First-principles data

LDA gives tI16-B2CO (under an applied pressure of 2.5 GPa) a calculated min. direct gap of 3.728 eV.
BEEF-vdW gives rhombohedral Mg2RhIn3 in R-3m, #166 a heat of formation of -0.08 eV atom⁻¹.
HSE06 gives Fe2CoPtNi2 in P4mm (-2.4% biaxial strain in the (110) plane, other dimensions held) (remark: doubtful: it relaxed to a cell whose proportions differ from the given one's by over 8%) a net spin moment of 1.75 μB/atom.
PBEsol+D3(BJ) gives BeAu2Br4 in I-42m (remark: doubtful: it includes the strain energy of another functional's geometry) a heat of formation of -0.42 eV atom⁻¹.
r2SCAN+rVV10 predicts that rhombohedral Ti3Nb3Ir2 in R32, #155 (remark: doubtful: it includes the strain energy of another functional's geometry) has a heat of formation of -0.60 eV atom⁻¹.
PET-MAD-S 1.6 (machine-learned potential) gives orthorhombic Ti2InB2 in Cmmm, #65 a volume of 12.6 Å³ per atom.
PBEsol predicts that LaIr2SiAs in I4mm has a heat of formation of -0.90 eV atom⁻¹.
SOGGA11 predicts that orthorhombic In2SeMoO8 in Cmmm, #65 (remark: doubtful: so small a gap may close between the k-points) has a calculated band gap of 0.04 eV.
PET-OMat-S (machine-learned potential) gives tetragonal BaCu2As2 in P4/nmm, #129 a wavenumber of the lowest-lying optical phonon at the Brillouin zone centre (negative if imaginary) of 44.24 cm^-1.
LDA gives tetragonal InGaAl2Sb4 in P-42m, #111 a calculated min. direct gap of 0.324 eV.
rVV10 gives trigonal SbS in P-3m1, #164 a wavenumber of the lowest-lying optical phonon at the Brillouin zone centre (negative if imaginary) of 17.23 cm^-1.
vdW-DF3-opt1 predicts that orthorhombic AuAlSeS in Pma2, #28 has a volume of 23.3 Å³ per atom.
r2SCAN predicts that trigonal SrBi2O6 in P-31m, #162 (under an applied pressure of 3 GPa) has a unit-cell parameter a of 5.544 Å, a c of 5.219 Å, a theoretical density of 7.191 g/cm^3, a mean nearest-neighbour distance of 2.148 Å, a minimum distance from O to its nearest neighbors of 2.102 Å and a largest O–ligand distance in the first coordination shell of 2.102 Å. In experiments on SrBi2O6 (P-31m) at ambient pressure, a = 5.541, c = 5.34 Å (diffraction).
MACE-MPA-0 (machine-learned potential) gives triclinic Lu3CuO6 in P-1, #2 a Hill-averaged shear modulus GH of 65.57 GPa, a Young's modulus (Voigt–Reuss–Hill average) of 172.5 GPa, a ν (Hill average) of 0.315, a longitudinal wave speed cL in a polycrystal of 5.140 km s⁻¹, a transverse sound velocity vt of the polycrystalline aggregate of 2.669 km s⁻¹ and a ΘD (elastic) of 384.8 K.
PBEsol gives monoclinic In5GaAs2Bi4 in C2, #5 a mean density of states in a window of roughly ±0.4 eV centred on EF of 0.113 states/eV per atom.
PET-OMat-S (machine-learned potential) gives orthorhombic Cd5Hg2S6Se in Imm2, #44 (+2% strain applied along the [100] axis) a volume of 27.1 Å³ per atom.
PET-OMAD-S (machine-learned potential) predicts that tetragonal BaPd2Ag4 in I4/mmm, #139 has a wavenumber of the lowest-lying optical phonon at the Brillouin zone centre (negative if imaginary) of 64.91 cm^-1.
r2SCAN predicts that tetragonal K4H3F in I4/mmm, #139 has a heat of formation of -0.94 eV atom⁻¹.
PBEsol gives zinc-blende ScN in F-43m a max. Γ phonon freq. (computed cell) of 609.9 cm^-1.
WC gives monoclinic CsRbPb2F6 in Pm, #6 (remark: doubtful) a conduction-band effective mass of 1.03 m_0.
PBEsol predicts that orthorhombic Mg3MoP4 in Pmn21, #31 has a ΘD (elastic) of 237.3 K.
PBEsol gives tetragonal Sc2TiGaC in P4/mmm, #123 a heat of formation of -0.68 eV atom⁻¹.
r2SCAN predicts that monoclinic VNi5 in C2/m, #12 (under uniaxial strain of +1.5% in the [001] direction, other dimensions fixed) has a mean nearest-neighbour distance of 2.455 Å, a minimum distance from Ni to its nearest neighbors of 2.454 Å and a largest Ni–ligand distance in the first coordination shell of 2.528 Å.
HSE06 gives tetragonal Ti2Ru in I4/mmm, #139 (remark: doubtful: it includes the strain energy of another functional's geometry) a heat of formation of -0.64 eV atom⁻¹.
PBEsol gives tetragonal Cs2K2AuCl3 in P4/mmm, #123 a longitudinal wave speed cL in a polycrystal of 2.589 km s⁻¹, a transverse sound velocity vt of the polycrystalline aggregate of 1.398 km s⁻¹ and a ΘD (elastic) of 138.4 K.
PBEsol gives hexagonal Hf2NSe in P63/mmc, #194 an incompressibility of 178 GPa.
PET-OMAD-S (machine-learned potential) predicts that orthorhombic Sn3SiO8 in Immm, #71 has a volume of 11.1 Å³ per atom.
PET-OMAD-S (machine-learned potential) gives monoclinic cobalt diarsenide (remark: without LO-TO splitting) a highest-frequency Γ mode without LO–TO splitting of 320 cm^-1.
r2SCAN gives hexagonal YMo2B6 in P6/mmm, #191 a heat of formation of -0.42 eV atom⁻¹.
MGGAC predicts that orthorhombic LaSc2InN4 in Pmmm, #47 has a calculated band gap of 0.43 eV.
r2SCAN+SOC gives tetragonal MnCu in P4/mmm, #123 a mean density of states in a window of roughly ±0.4 eV centred on EF of 0.413 states/eV per atom, a maximum atom-resolved spin moment of 3.855 μB and a largest magnitude of the atomic orbital moment μL of 0.006 μB.
r2SCAN gives InAl4P5 in R3m (-0.5% biaxial strain in the (0001) plane) a wavenumber of the lowest-lying optical phonon at the Brillouin zone centre (negative if imaginary) of 54.42 cm^-1, a Tr(κL)/3 at room temperature of 39.35 W m⁻¹ K⁻¹, a phonon thermal conductivity κph in the plane normal to c at room temperature of 51.21 W m⁻¹ K⁻¹ and a mean κ_lat of the monoisotopic crystal at room temperature of 39.40 W m⁻¹ K⁻¹.